DFT results

r2SCANh run on ZnWS₄ (P2/c) finished: theoretical VBM–CBM gap = 0.2 eV
QSGW run on Ba₂BiNbO₆ (C2/m) finished: theoretical VBM–CBM gap = 3.8 eV; vs experiment: Ba2BiNbO6 (double perovskite, R-3): band gap = 2.8 eV (film, 300 K, UV-vis-NIR absorption)
HSE06 run on delafossite CuAlO2 (R-3m), +1.6% uniaxial strain along [11-20], other dimensions held finished: theoretical VBM–CBM gap = 3.4 eV
HSE06 run on ordered Sn₀.₁₂₅Si₀.₈₇₅ (Pmm2), at 1.5 GPa finished: theoretical VBM–CBM gap = 0.8 eV
HSE06 run on chalcopyrite CuBSe2 (I-42d), -4.5% biaxial strain in the (100) plane finished: theoretical VBM–CBM gap = 2.0 eV
LDA run on Zr4AlAsN2 (P-6m2) finished: theoretical VBM–CBM gap = 0.0 eV
HSE06 run on ScZrNi₄Ga₂ (P6̄m2), cell parameters taken from LaZrNi₄Ga₂ finished: theoretical VBM–CBM gap = 0.0 eV
HSE12s run on PbSe₂ (I4/mcm) finished: theoretical VBM–CBM gap = 0.2 eV